First-principles data

Crystal & Space group & Theory & Result & measured \\
\hline
CdPbSrO4 & #26 & HSE06 hybrid DFT & calculated smallest direct gap 1.90 eV & - \\
AlMg3Te3Br3 & #146 & r2SCAN+rVV10 & calculated smallest direct gap 2.66 eV & - \\
Sc2O3 & #167 & r2SCAN meta-GGA & calculated smallest direct gap 4.86 eV & Sc2O3 (Ia-3): band gap = 6.0 eV (approximate) \\
TiBa3O5 & #140 & HSE06 hybrid DFT & calculated smallest direct gap 4.17 eV; calculated Eg^SOC 4.14 eV & - \\
VTiO3 & #148 & HSE06 hybrid DFT & calculated smallest direct gap 1.66 eV & - \\
Cd3GeO5 & #129 & HSE06 hybrid DFT & calculated smallest direct gap 1.95 eV; calculated Eg^SOC 1.94 eV & - \\
Co2CaO4 & #11 & HSE06 hybrid DFT & calculated smallest direct gap 4.17 eV & - \\
BeGeN2 & I-42d & HSE06 hybrid DFT & calculated smallest direct gap 4.50 eV; calculated Eg^SOC 4.44 eV & BeGeN2 (Pmc21): band gap = 4.9 eV (powder, diffuse reflectance) \\
Sr2BeSi2O7 & P42/mnm & r2SCAN meta-GGA & calculated smallest direct gap 5.62 eV & - \\